BaSr₃Mg₂Sb₃As [Cm] by HSE06 => volume 34.1 Å³/atom
SrCaBi₂O₆ [R3] by r2SCAN (remark: without LO-TO splitting) => highest zone-center phonon frequency 612 cm-1
Ga₄AlP₄As [Imm2], under biaxial strain of +0.8% in the (010) plane by HSE06 => calculated band gap 2.10 eV
Rb2LiGaF6 [Fm-3m] by LDA (remark: doubtful: it includes the strain energy of another functional's geometry) => formation energy -3.09 eV/atom
Li₆SbAs [P3̄m1], periodic 2/2 multilayer by PBEsol => formation energy -0.66 eV/atom
Pt₂Si [I4/mmm], +1.8% shear deformation between [110] and [001] by r2SCAN+SOC => density of states within about 0.2 eV of the Fermi level 0.257 states/eV per atom, mean Fermi velocity 9.695 10⁵ m/s, energy relative to the unstrained cell 0.942 meV/atom, shear stress 1.111 GPa
InGa₃N₄ [Pmm2] by PBEsol => volume 12.3 Å³/atom
Cs₄Zn₂SnSi [Amm2] by MS-B86bl => formation energy -0.04 eV/atom
Cu₃PTe₄ [P4̄3m] by r2SCAN => lowest optical phonon at the zone centre (negative if imaginary) 53.69 cm⁻¹
Sr₃Ti₂PbO₉ [P3̄m1] by r2SCAN+rVV10 => hole mass (harmonic mean over directions) 1.155 m_e
CuIn₃As₂S₂ [P4̄m2] by HSE06 => formation energy -0.47 eV/atom
ZrAgZn₂ [P4/mmm] by TM (remark: doubtful) => mean Fermi velocity 3.471 10⁵ m/s
PbS₂ [Pa3̄] by r2SCAN => volume 27.7 Å³/atom
CdSnSe₂ [P4/mmm], at the lattice parameters of PbSnSe₂ by HSE06 => calculated band gap 0.00 eV
TiWMo₂Si₈ [Pmmm] by HSEsol => calculated band gap 0.00 eV
SrMgAu₂In₂ [P3̄m1] by SevenNet-0 (machine-learned potential) => formation energy -0.52 eV/atom
Hf₃VP₄ [P3m1] by SevenNet-l3i5 (machine-learned potential) => volume 17.0 Å³/atom
Au₅In [P6̄2m] by PBEsol => volume 17.6 Å³/atom
CdSc2S4 [P-42m] by PBEsol (remark: without LO-TO splitting) => highest zone-center phonon frequency 349 cm-1
tetragonal CaWO₄ by r2SCAN (remark: doubtful: two programs disagree under PBEsol) => mean distance from W to its 4 nearest neighbours 1.799 Å
Hf₂ZrRh [P4/mmm] by r2SCAN => density of states within about 0.2 eV of the Fermi level 0.913 states/eV per atom, Drude plasma energy (mean over directions) 4.276 eV, Drude plasma energy (in the basal plane) 4.363 eV, Drude plasma energy (along c) 4.096 eV, resistivity times mean free path, ρλ (mean over directions) 11.53 10⁻¹⁶ Ω m², resistivity times mean free path, ρλ (in the basal plane) 11.48 10⁻¹⁶ Ω m²
SeO₂ [C2/c] by HSE06+D3(BJ) (remark: doubtful: it relaxed to a cell whose proportions differ from the given one's by over 8%) => volume 14.7 Å³/atom; vs observed: SeO2 (P42/mbc): volume 14.65 Å³/atom (173 K, diffraction)
HfRuVN₃ [Imm2] by PET-OMat-S (machine-learned potential) => volume 10.8 Å³/atom
BaAlIn₃ [I4mm] by HSE06 => density of states within about 0.2 eV of the Fermi level 0.216 states/eV per atom
YZn₂Ga₂ [I4/mmm], at 4.5 gigapascals by LDA (VWN) => density of states within about 0.2 eV of the Fermi level 0.241 states/eV per atom
MgZnTl₂F₆ [Fm3̄m] by PET-MAD-S 1.6 (machine-learned potential) => elastic Debye temperature 308.7 K
CsLiS [P6̄m2] by PBEsol => bulk modulus 26 GPa
Zn₃Si [Pmm2], at the lattice parameters of Cu₃Si by HISS => density of states within about 0.2 eV of the Fermi level 0.249 states/eV per atom, mean Fermi velocity 11.88 10⁵ m/s
Mg₂Zn₂S₃Te [R3m] by SCAN0 => calculated smallest direct gap 2.166 eV
Mg₃NiO₄ [Pm3̄m], under uniaxial strain of -3% in the [110] direction by HSE06 => net magnetic moment 0.00 μB/atom
α-PbO [P4/nmm], under biaxial strain of +1.5% in the (110) plane by r2SCAN+rVV10 => lattice constant a 4.003 Å, lattice constant c 5.086 Å, density 9.097 g/cm³, mean distance to the nearest neighbour 2.322 Å, shortest distance from O to its first shell of neighbours 2.322 Å, longest distance from O to its first shell of neighbours 2.322 Å; vs observed: unstrained PbO (litharge (red, α, B10 type), P4/nmm): a = 3.964 Å; unstrained PbO (red, P4/nmm): density 9350 kg/m³ (298 K)
CsLaSSe [R3m] by EV93 => hole mass (harmonic mean over directions) 0.942 m_e